Calculated properties

Calculations on KHgTaTe4 (I222) with HSE yield a calculated band gap of 1.99 eV.
Measurements on Cs2SnI2Br4 (alloy, Fm-3m) find a band gap of 1.63 eV (film, from diffuse reflectance spectra). With HSE, we obtain for Cs2SnI2Br4 (P42/mnm) a calculated band gap of 1.59 eV.
With HSEsol, we obtain for Ba2PCl (R-3m) a calculated band gap of 1.76 eV.
Calculations on Na2TiV2O8 (C2/m) with r2SCAN+rVV10 yield a calculated band gap of 1.69 eV.
As measured, CaSnN2 (R-3m) has a band gap of 2.3 eV (UV-vis diffuse reflectance). Calculations on CaSnN2 (I41/amd) (no spin) with r²SCAN yield a calculated band gap of 1.57 eV.
Calculations on Ba5PdZn2 (Fmmm) with r²SCAN yield a calculated band gap of 0.00 eV.
Measurements on Bi0.5Y0.5VO4 (alloy, I41/amd) find a band gap of 2.7 eV (diffuse reflectance onset). Calculations on YBiV2O8 (I-4) with HSE yield a calculated band gap of 3.66 eV.
Experimentally, CoSn (P6/mmm) has a band gap of 0 eV (metallic, no gap). Calculations on CoSn (P6/mmm) with GGA-PBE yield a calculated band gap of 0.00 eV.
Calculations on NaLi2AgSe2 (Ibam) with HSE yield a calculated band gap of 3.11 eV.
Calculations on ordered K0.2Na0.8F (C2/m) with r2SCAN+U yield a calculated band gap of 7.06 eV.
With HSE, we obtain for Ag5SbSe4 (Cmc21) a calculated band gap of 0.96 eV.
Calculations on Fe2Co (I4/mmm) with r²SCAN yield a calculated band gap of 0.00 eV.
With r2SCAN+rVV10, we obtain for Ca2P2Se6 (P21/c) a calculated band gap of 2.56 eV.
Calculations on LiLuO2 (Pnnm) with HSE yield a calculated band gap of 6.14 eV.
Calculations on LiPO2F2 (P42mc) with DD-r2SCANH yield a calculated band gap of 12.00 eV.
Calculations on FeF2 (P2/m) with r2SCAN+U+rVV10 yield a calculated band gap of 2.54 eV.
Calculations on CoMnPdF6 (P312) with r2SCAN+U yield a calculated band gap of 1.47 eV.
Calculations on Th3CO4 (R-3m) with r²SCAN yield a calculated band gap of 1.83 eV.
With r2SCAN+U, we obtain for CsFeO2 (Ima2) a calculated band gap of 3.72 eV.
With HSE, we obtain for Sn3Ge2Br8 (P3m1) a calculated band gap of 0.43 eV.
With HSE, we obtain for LuHfTaO6 (Pmn21) a calculated band gap of 5.15 eV.
With r²SCAN, we obtain for NiPd2Au (P4/mmm) a calculated band gap of 0.00 eV.
With r2SCAN+U, we obtain for NaLaVO4 (I4mm) a calculated band gap of 1.09 eV.
Calculations on Sc2TiB5C (Amm2) with r2SCAN+rVV10 yield a calculated band gap of 0.00 eV.